Crystal & Symmetry & Functional & Volume [Å³/atom] & experimental value \\
\hline
NbAgZn2 & P4/mmm & r²SCAN & 16 & - \\
rhombohedral ordered Rb$_{0.25}$K$_{0.75}$ZnBr$_3$ & R32 & r2SCAN+rVV10 & 40 & - \\
orthorhombic FeCoNiPt & Pmmm & r²SCAN & 12 & - \\
rhombohedral SrPd$_4$Cu$_2$Ga & R$\bar{3}$m & r²SCAN & 17 & - \\
LaCo2Ga5 & Immm & r²SCAN & 17 & - \\
C10H17NO3 & P21 & r2SCAN+rVV10 & 8 & - \\
hexagonal Hf$_6$CrSb$_2$ & P$\bar{6}$2m & r²SCAN & 21 & - \\
NaAg2Cl4 & Imma & r2SCAN+rVV10 & 22 & - \\
orthorhombic LaRh$_5$Sb$_2$ & Immm & r²SCAN & 19 & - \\
orthorhombic Cu$_4$In$_3$Sn & Pmm2 & r²SCAN & 18 & - \\
trigonal Ba$_3$MgZn$_8$ & P3m1 & r²SCAN & 24 & - \\
C15 ZrCo2 & Fd-3m & r²SCAN & 14 & volume = 13.89 Å³/atom (diffraction) \\